Computed values

crystal & symmetry & case & observed & theory & remark & result \\
\hline
yttrium iron cobalt boride YFeCoB₂ & I4̄m2 & - & - & DFT-PBEsol & - & mean density of states in a window of roughly ±0.4 eV centred on EF 0.510 states/eV per atom; mixing energy relative to YCo₂B₂ and YFe₂B₂ in the I4/mmm structure -14.08 meV/atom \\
NbNiSi & F-43m & Co substituting for Ni, 12.5% Co & - & DFT-PBE & doubtful & mean density of states in a window of roughly ±0.4 eV centred on EF 0.784 states/eV per atom \\
Ta₂AsP & Imm2 & Hf_Ta center (next to 2 As and 4 P), 10% Hf doping & - & DFT-PBE & - & mean density of states in a window of roughly ±0.4 eV centred on EF 0.265 states/eV per atom \\
hafnium nickel antimonide Hf₆NiSb₂ & P6̄2m & - & - & DFT-PBEsol & - & mean density of states in a window of roughly ±0.4 eV centred on EF 0.620 states/eV per atom \\
intermetallic La₂CoNi₇Zn₂ & P6̄m2 & - & - & DFT-PBEsol & - & mean density of states in a window of roughly ±0.4 eV centred on EF 0.884 states/eV per atom; spin polarization P close to the Fermi level -30.44 %; highest spin moment of any atom 1.141 μB; mixing energy relative to LaNi₄Zn and LaCo₄Zn in the P6̄m2 structure 13.34 meV/atom \\
ZrTiGe2Si2 & C2 & Cu substituting for Si (14-fold site), 1 in 12 & - & DFT-PBEsol & - & mean density of states in a window of roughly ±0.4 eV centred on EF 0.433 states/eV per atom \\
1T-titanium ditelluride & - & Vac_Te× center, supercell size: 27 atoms & - & r2SCAN+D3(BJ) & - & mean density of states in a window of roughly ±0.4 eV centred on EF 0.580 states/eV per atom \\
zirconium titanium silicide ZrTi₃Si₄ & Pm & Al_Si center (site 1 of 4), 12.5% Al doping & - & DFT-PBEsol & - & mean density of states in a window of roughly ±0.4 eV centred on EF 0.432 states/eV per atom \\
intermetallic Ni₂Cu₃ & R3̄m & - & - & DFT (LDA) & - & mean density of states in a window of roughly ±0.4 eV centred on EF 0.855 states/eV per atom \\
monteponite (cadmium oxide) & - & Cuᵢ× center, supercell size: 32 atoms & - & DFT-PBE & - & mean density of states in a window of roughly ±0.4 eV centred on EF 0.038 states/eV per atom \\
intermetallic Al₂Cu & P3̄m1 & Oᵢ× center, supercell size: 27 atoms & - & DFT (LDA) & - & mean density of states in a window of roughly ±0.4 eV centred on EF 0.270 states/eV per atom \\
AuCuSnBi & P3m1 & - & - & DFT-PBE & - & mean density of states in a window of roughly ±0.4 eV centred on EF 0.389 states/eV per atom \\
ZnSnAs₂ (zinc tin arsenide) & R3m & As_Zn× center, supercell size: 28 atoms & - & optB88-vdW & - & mean density of states in a window of roughly ±0.4 eV centred on EF 0.198 states/eV per atom \\
hafnium zirconium nitride HfZrN₂ & C2/m & - & - & WC & - & mean density of states in a window of roughly ±0.4 eV centred on EF 0.314 states/eV per atom \\
intermetallic IrCo₃ & P6̄m2 & - & - & DFT-r2SCAN & - & mean density of states in a window of roughly ±0.4 eV centred on EF 0.810 states/eV per atom; spin polarization P close to the Fermi level -51.27 %; highest spin moment of any atom 2.042 μB \\
rock salt nickel oxide & - & - & - & PW91 & not the ground state & mean density of states in a window of roughly ±0.4 eV centred on EF 0.734 states/eV per atom; spin polarization P close to the Fermi level -13.96 % \\
Ca₂Cd₆SiGe & P4mm & In_Cd center (next to 6 Cd, 1 Ge and 1 Si), 16.7% In doping & - & DFT-PBEsol & - & mean density of states in a window of roughly ±0.4 eV centred on EF 0.380 states/eV per atom \\
WN (tungsten mononitride) & P6₃mc & (101̄0) surface, d_slab = 5.0 Å & - & DFT-PBE & doubtful & mean density of states in a window of roughly ±0.4 eV centred on EF 0.766 states/eV per atom \\
TaWO4 & Cmmm & - & - & DFT-PBE & doubtful: the cell's symmetry or starting geometry may have kept it from a lower structure & mean density of states in a window of roughly ±0.4 eV centred on EF 0.433 states/eV per atom \\
silver antimonide Ag₃Sb & Pmmn & - & - & revPBE & - & mean density of states in a window of roughly ±0.4 eV centred on EF 0.219 states/eV per atom \\
spinel FeCr2S4 & Fd-3m & - & ordered moment = 3.69 μB (for Fe, at 4 K, by neutron diffraction, on a powder) & DFT-PBE & - & mean density of states in a window of roughly ±0.4 eV centred on EF 0.461 states/eV per atom; spin polarization P close to the Fermi level 88.73 %; highest spin moment of any atom 3.039 μB \\
GaAlNP & Pmm2 & - & - & DFT-PBE & doubtful & mean density of states in a window of roughly ±0.4 eV centred on EF 0.051 states/eV per atom \\
B2 MgLu & Pm3̄m & - & - & DFT-PBEsol & - & mean density of states in a window of roughly ±0.4 eV centred on EF 0.966 states/eV per atom \\
niobium hafnium oxide Nb₃HfO₈ & Immm & F_O center (site 3 of 5), 1/16 substitution & - & optB88-vdW & - & mean density of states in a window of roughly ±0.4 eV centred on EF 0.311 states/eV per atom \\
V₅B₂Si & Fmmm & - & - & DFT-r2SCAN & - & mean density of states in a window of roughly ±0.4 eV centred on EF 0.399 states/eV per atom \\
NiP (nickel monophosphide) & Pbca & - & - & DFT-PBE & - & mean density of states in a window of roughly ±0.4 eV centred on EF 0.376 states/eV per atom \\
hafnium zirconium titanium nitride HfZrTiN₃ & P3m1 & - & - & r2SCAN+SOC & - & mean density of states in a window of roughly ±0.4 eV centred on EF 0.339 states/eV per atom \\
intermetallic PtFeCo₃Ni₃ & P4mm & -1.5% biaxial strain in the (001) plane & - & WC & - & mean density of states in a window of roughly ±0.4 eV centred on EF 1.151 states/eV per atom; spin polarization P close to the Fermi level -51.43 %; highest spin moment of any atom 2.684 μB \\
Nb₂CAs MAX phase & - & - & - & vdW-DF-cx & - & mean density of states in a window of roughly ±0.4 eV centred on EF 0.358 states/eV per atom \\
ruthenium cobalt nickel silicide RuCo₂NiSi₈ & P4/mmm & Zn_Co center, 1/4 substitution & - & revPBE & - & mean density of states in a window of roughly ±0.4 eV centred on EF 0.308 states/eV per atom \\
Hf2TiC3 & P-3m1 & - & - & optB88-vdW & - & mean density of states in a window of roughly ±0.4 eV centred on EF 0.151 states/eV per atom \\
Hf₂SSeTe₂ & P3m1 & Cl_S center, 1/4 substitution & - & PBE+D3(BJ) & - & mean density of states in a window of roughly ±0.4 eV centred on EF 0.454 states/eV per atom \\